Simulation summary

We ran B3LYP on O$_{6}$PbSb$_{2}$ (space group R$\bar{3}$m) (at a pressure of 3 GPa) and found that its theoretical energy band gap is 3.89 eV. Experiment gives O6PbSb2 (P-31m) at ambient pressure a band gap of 3.54 eV (powder, UV-vis diffuse reflectance).
We ran PBE+D3(BJ) on BrCs$_{3}$I$_{2}$ (space group C2/m) and found that its bulk modulus is 13 GPa.
We ran PBE+D3(BJ) on AgBrHgI (space group P3m1) and found that its formation energy per atom is -0.24 eV atom⁻¹.
When BiSbTe$_{2}$ (space group P3m1) is calculated with PBE+D3(BJ), the lattice parameter a is 4.294 Å, the c is 24.75 Å, the theoretical density is 7.387 g/cm^3, the average nearest-neighbor distance is 3.050 Å, the smallest first-neighbour distance of bismuth is 2.992 Å and the d$_{max}$ from Bi to its first coordination shell is 3.268 Å.
We ran optB88-vdW on AgCuBr2 (space group P3m1) (+1.5% biaxial strain in the (0001) plane, other dimensions held) and found that its reciprocal of the direction-averaged inverse hole effective mass is 0.713 m_0.
We ran DFT-PBE on SnZn2Se2Te (space group P-3m1) and found that its formation energy per atom is -0.35 eV atom⁻¹.
When LuTaO4 (space group I-4m2) is calculated with DFT-r2SCAN (remark: doubtful: it includes the strain energy of another functional's geometry), the formation energy per atom is -3.56 eV atom⁻¹.
When hexagonal antiperovskite Ba$_{3}$NNa (-3% biaxial strain in (10$\bar{1}$0), no Poisson relaxation) is calculated with DFT (LDA), the N(E) within ~0.2 eV of E$_{F}$ is 0.635 states/eV per atom, the strain energy is 8.751 meV atom⁻¹ and the mean in-plane stress (negative in compression) is -1.353 GPa.
When O$_{8}$TiV$_{3}$ (space group P2/m) is calculated with DFT-PBEsol, the smallest first-neighbour distance of vanadium is 1.880 Å and the d$_{max}$ from V to its first coordination shell is 1.962 Å.
We ran DFT-r2SCAN on Al$_{4}$C$_{5}$HfZr (space group R3m) ((0001) plane strained biaxially by -1%) and found that its strain along the (0001) plane normal is 0.407 %.
When 6H-BaO$_{3}$Ti ((0001) plane strained biaxially by -2%) is calculated with DFT-PBE, the strain along the (0001) plane normal is 1.086 %.
When CdZnO2 (space group P3m1) is calculated with DFT-PBE, the formation energy per atom is -1.16 eV atom⁻¹.